* In<sub>2</sub>GaAlO<sub>6</sub> (P-6m2): DFT (PBE) lattice constant a 3.327 Å, lattice constant c 12.11 Å, density 6.041 g/cm³, mean distance to the nearest neighbour 1.984 Å, shortest distance from Ga to its first shell of neighbours 1.921 Å, longest distance from Ga to its first shell of neighbours 1.999 Å
* ZrSnSi<sub>2</sub>O<sub>8</sub> (Immm), (001) in-plane biaxial strain of -4.5%: DFT (PBEsol) lattice constant a 5.622 Å, lattice constant b 6.074 Å, lattice constant c 6.557 Å, density 5.845 g/cm³, mean distance to the nearest neighbour 1.773 Å, shortest distance from Zr to its first shell of neighbours 1.966 Å
* Rb<sub>2</sub>Na<sub>3</sub>VO<sub>4</sub> (Ibam): PBE+U lattice constant a 5.649 Å, lattice constant b 11.10 Å, lattice constant c 12.24 Å
* TlGaBi<sub>2</sub> (P4/mmm): DFT (PBEsol) lattice constant a 4.714 Å, lattice constant c 5.000 Å, density 10.34 g/cm³, mean distance to the nearest neighbour 3.333 Å
* Al<sub>2</sub>PBi (P3m1), (11-20) in-plane biaxial strain of +2.4%: DFT (PBEsol) lattice constant a 4.219 Å, lattice constant c 21.07 Å, density 4.602 g/cm³, mean distance to the nearest neighbour 2.506 Å, shortest distance from P to its first shell of neighbours 2.395 Å, longest distance from P to its first shell of neighbours 2.543 Å
* TiNiAl<sub>2</sub> (Pmc2<sub>1</sub>), (100) in-plane biaxial strain of +1%: DFT (PBEsol) lattice constant a 4.283 Å, lattice constant b 5.499 Å, lattice constant c 4.839 Å, density 4.678 g/cm³, mean distance to the nearest neighbour 2.623 Å, shortest distance from Al to its first shell of neighbours 2.597 Å
* RbYCr2O6 (P4/mmm): DFT (PBE) lattice constant a 3.896 Å, lattice constant c 7.424 Å, density 5.516 g/cm³, mean distance to the nearest neighbour 2.055 Å, shortest distance from O to its first shell of neighbours 1.850 Å, longest distance from O to its first shell of neighbours 1.966 Å
* ferric oxide (R-3c), +1% strain applied along the [1-100] axis: DFT (PBE) lattice constant a 4.798 Å, lattice constant c 13.29 Å, density 6.058 g/cm³, mean distance to the nearest neighbour 1.892 Å, shortest distance from Fe to its first shell of neighbours 1.890 Å, longest distance from Fe to its first shell of neighbours 1.966 Å [expt.: unstrained Fe2O3 (R-3c): density 5.3 g/cm³ (native mineral); unstrained Fe2O3 (corundum-type alpha, R-3c): a = 5.036, c = 13.751 Å (hexagonal setting, powder XRD)]
* tantalum (Im-3m): DFT (PBEsol) lattice constant a 3.283 Å, density 16.98 g/cm³, mean distance to the nearest neighbour 2.844 Å, shortest distance from Ta to another atom 2.844 Å [expt.: a = 3.3 Å (bcc, bulk), density 16.6 g/cm³ (cubic)]
* zinc indium selenide (Aem2), (001) in-plane biaxial strain of -1.2%: DFT (PBEsol) lattice constant a 7.938 Å, lattice constant b 7.946 Å, lattice constant c 11.62 Å, density 5.537 g/cm³, mean distance to the nearest neighbour 2.513 Å, shortest distance from Se to its first shell of neighbours 2.438 Å [expt.: unstrained ZnIn2Se4 (defect chalcopyrite, I-4): density 5.44 g/cm³]
* HfMo<sub>2</sub>TiO<sub>8</sub> (P2/m), +1% strain applied along the [001] axis: r2SCAN meta-GGA lattice constant a 4.649 Å, lattice constant b 3.140 Å, lattice constant c 9.448 Å, density 6.576 g/cm³, mean distance to the nearest neighbour 2.004 Å, shortest distance from O to its first shell of neighbours 1.977 Å
* CoZrNb<sub>2</sub>O<sub>8</sub> (P2): PBE+U lattice constant a 4.839 Å, lattice constant b 5.814 Å, lattice constant c 5.156 Å, β of the conventional cell 90.80 °
* Si<sub>2</sub>GeSn (Pmm2), +2% strain applied along the [001] axis: DFT (PBEsol) lattice constant a 4.032 Å, lattice constant b 4.054 Å, lattice constant c 5.899 Å, density 4.263 g/cm³, mean distance to the nearest neighbour 2.454 Å, shortest distance from Sn to its first shell of neighbours 2.573 Å
* CsAgO (I4/mmm), (001) in-plane biaxial strain of +2%: DFT (PBE) lattice constant a 10.63 Å, lattice constant c 6.203 Å, density 4.871 g/cm³, mean distance to the nearest neighbour 2.423 Å, shortest distance from O to its first shell of neighbours 2.077 Å, longest distance from O to its first shell of neighbours 2.077 Å [expt.: unstrained CsAgO (I4/mmm): a = 10.243, c = 6.168 Å (diffraction); unstrained CsAgO (KAgO type, I-4): density 5.1 g/cm³ (directly measured density)]
* TiPtCuAl<sub>3</sub> (Amm2): r2SCAN meta-GGA lattice constant a 3.905 Å, lattice constant b 3.708 Å, lattice constant c 11.99 Å, density 7.410 g/cm³, mean distance to the nearest neighbour 2.680 Å, shortest distance from Al to its first shell of neighbours 2.653 Å
* CaCuOS (Pmmm): DFT (PBEsol) lattice constant a 3.634 Å, lattice constant b 4.010 Å, lattice constant c 4.395 Å, density 3.933 g/cm³, mean distance to the nearest neighbour 2.228 Å